First-principles data

We ran optB88-vdW on cubic perovskite CaZrO3 and found that its a-axis lattice constant is 4.121 Å. Experimentally, it has a = 4.02 Å (diffraction).